{"formula": "TaVO4", "sg": "I41md", "xc": "r²SCAN+U", "wavenumber shift per unit pressure of the highest-lying mode [cm-1/GPa]": 4.4, "Gruneisen parameter of the highest phonon mode": 1.20, "minimum mode Grüneisen parameter γ_min (ω ≥ 50 cm-1)": -5.4, "bulk modulus [GPa]": 232}
{"formula": "LaMgCu2", "sg": "P63/mmc", "xc": "DFT-r2SCAN", "wavenumber shift per unit pressure of the highest-lying mode [cm-1/GPa]": 3.8, "Gruneisen parameter of the highest phonon mode": 0.78, "minimum mode Grüneisen parameter γ_min (ω ≥ 50 cm-1)": 0.1, "bulk modulus [GPa]": 57}
{"formula": "orthorhombic Bi2SiO5", "sg": "Cmc21", "xc": "DFT-r2SCAN", "wavenumber shift per unit pressure of the highest-lying mode [cm-1/GPa]": 8.8, "Gruneisen parameter of the highest phonon mode": 0.64, "bulk modulus [GPa]": 75, "experiment": "Bi2SiO5 (monoclinic ferroelectric, Cc): bulk modulus = 69 GPa (300 K, high-pressure synchrotron powder XRD)"}
{"formula": "SrFe3(P2O7)2", "sg": "P21/c", "xc": "r²SCAN+U", "wavenumber shift per unit pressure of the highest-lying mode [cm-1/GPa]": 5.8, "Gruneisen parameter of the highest phonon mode": 0.45, "minimum mode Grüneisen parameter γ_min (ω ≥ 50 cm-1)": 0.18, "bulk modulus [GPa]": 94}